When Na2Cd3Se3S [R3m] is calculated with PET-OMAD-S (machine-learned potential), the bulk elastic modulus is 37 GPa.
We ran SevenNet-0 (machine-learned potential) on CdZnO2 [P-4m2] and found that its bulk elastic modulus is 113 GPa.
We ran PET-MAD-S 1.6 (machine-learned potential) on Nb2SC [Imm2] and found that its bulk elastic modulus is 195 GPa.
In experiments on MgSiO3 (perovskite, Pnma), the bulk modulus is 261 GPa (powder, 300 K, Birch-Murnaghan fit to XRD P-V-T data). We ran rigid-ion Morse (force field) on MgSiO3 [C2/m] and found that its bulk elastic modulus is 145 GPa.
Experimentally, InSb (zincblende, F-43m) has a bulk modulus of 47.4 GPa. When InSb [P4/mmm] is calculated with PET-OMAD-S (machine-learned potential), the bulk elastic modulus is 50 GPa.
When HgZn2SeTe2 [Imm2] is calculated with PBEsol, the bulk elastic modulus is 51 GPa.
We ran r2SCAN on Si3Ge5 [P-43m] and found that its bulk elastic modulus is 82 GPa.
When BiSb3Se3Te3 [Cm] is calculated with PET-MAD-S 1.6+D3(BJ) (machine-learned potential), the bulk elastic modulus is 32 GPa.
When In2Ga2SSe3 [P3m1] is calculated with PET-OMat-S+D3(BJ) (machine-learned potential), the bulk elastic modulus is 30 GPa.
We ran SevenNet-0 (machine-learned potential) on Mg2Hf3O8 [P6_3mc] and found that its bulk elastic modulus is 118 GPa.
When CdHgSTe [P3m1] is calculated with LDA, the bulk elastic modulus is 54 GPa.
When In2GaAlSb3As [Cm] is calculated with PET-OMAD-S (machine-learned potential), the bulk elastic modulus is 47 GPa.